First-principles data

At the HSE level, NbSiO4 (I41/amd) shows a frequency of the highest optical mode at Γ calculated with the HSE06 hybrid functional, neglecting LO–TO splitting of 1074 cm^-1, a HSE06 Raman efficiency of the most intense line above 50 cm⁻¹ of 146.3 10⁻⁹ per cm and steradian, a HSE06-calculated total Raman efficiency S_tot for shifts above 50 cm⁻¹ without LO lines of 435.0 10⁻⁹ per cm and steradian, a fraction of the total integrated Raman intensity in the strongest peak (HSE06) of 34 % and a frequency of the highest-intensity Raman-active mode at the HSE06 level of 1074 cm^-1.
According to HSE, SnAlNaSe4 (I-4) has a frequency of the highest optical mode at Γ calculated with the HSE06 hybrid functional, neglecting LO–TO splitting of 379 cm^-1, a HSE06 Raman efficiency of the most intense line above 50 cm⁻¹ of 942.1 10⁻⁹ per cm and steradian, a HSE06-calculated total Raman efficiency S_tot for shifts above 50 cm⁻¹ without LO lines of 3714.0 10⁻⁹ per cm and steradian, a fraction of the total integrated Raman intensity in the strongest peak (HSE06) of 25 % and a frequency of the highest-intensity Raman-active mode at the HSE06 level of 159 cm^-1.
At the HSE level, CuLa4LiO8 (Cmmm) shows a frequency of the highest optical mode at Γ calculated with the HSE06 hybrid functional, neglecting LO–TO splitting of 721 cm^-1. In the lab, La2Li0.5Cu0.5O4 (alloy, I4/mmm) shows a highest zone-centre phonon of 710 cm⁻¹ (infrared transmission of powder in KBr).
At the HSE level, SnTl4S4 (P21/c) shows a frequency of the highest optical mode at Γ calculated with the HSE06 hybrid functional, neglecting LO–TO splitting of 345 cm^-1, a HSE06-calculated scattering efficiency S of the strongest Raman band in the 150–450 cm⁻¹ region of 1328.4 10⁻⁹ per cm and steradian, a sum of HSE06 scattering efficiencies of all Raman peaks from 150 to 450 cm⁻¹ excluding longitudinal optical phonons of 3290.1 10⁻⁹ per cm and steradian, an integrated intensity of the strongest Raman peak between 150 and 450 cm⁻¹ relative to the whole spectrum (HSE06) of 14 % and a HSE06 frequency of the most intense Raman mode in the 150–450 cm⁻¹ range of 330 cm^-1.
At the HSE level, Ba2Ca2Sb2O (I4/mmm) shows a frequency of the highest optical mode at Γ calculated with the HSE06 hybrid functional, neglecting LO–TO splitting of 295 cm^-1, a HSE06 Raman efficiency of the most intense line above 50 cm⁻¹ of 741.9 10⁻⁹ per cm and steradian, a HSE06-calculated total Raman efficiency S_tot for shifts above 50 cm⁻¹ without LO lines of 1075.3 10⁻⁹ per cm and steradian, a fraction of the total integrated Raman intensity in the strongest peak (HSE06) of 69 % and a frequency of the highest-intensity Raman-active mode at the HSE06 level of 109 cm^-1.
At the HSE level, Al2S3 (I41md) shows a frequency of the highest optical mode at Γ calculated with the HSE06 hybrid functional, neglecting LO–TO splitting of 544 cm^-1, a HSE06-calculated scattering efficiency S of the strongest Raman band in the 150–450 cm⁻¹ region of 487.1 10⁻⁹ per cm and steradian, a sum of HSE06 scattering efficiencies of all Raman peaks from 150 to 450 cm⁻¹ excluding longitudinal optical phonons of 592.7 10⁻⁹ per cm and steradian, an integrated intensity of the strongest Raman peak between 150 and 450 cm⁻¹ relative to the whole spectrum (HSE06) of 70 % and a HSE06 frequency of the most intense Raman mode in the 150–450 cm⁻¹ range of 317 cm^-1.
At the HSE level, AlInO3 (P63/mmc) shows a frequency of the highest optical mode at Γ calculated with the HSE06 hybrid functional, neglecting LO–TO splitting of 790 cm^-1, a HSE06 Raman efficiency of the most intense line above 50 cm⁻¹ of 35.4 10⁻⁹ per cm and steradian, a HSE06-calculated total Raman efficiency S_tot for shifts above 50 cm⁻¹ without LO lines of 58.8 10⁻⁹ per cm and steradian, a fraction of the total integrated Raman intensity in the strongest peak (HSE06) of 60 % and a frequency of the highest-intensity Raman-active mode at the HSE06 level of 681 cm^-1.
At the HSE level, AlCd2AgS4 (Cm) shows a frequency of the highest optical mode at Γ calculated with the HSE06 hybrid functional, neglecting LO–TO splitting of 461 cm^-1, a band strength A of the most intense infrared absorption with the HSE06 hybrid functional of 437 km/mol per formula unit, a HSE06 total integrated infrared absorption intensity per unit volume of 13.37 km/mol per Å³ and a fraction of the total IR intensity in the strongest line (HSE06) of 17 %.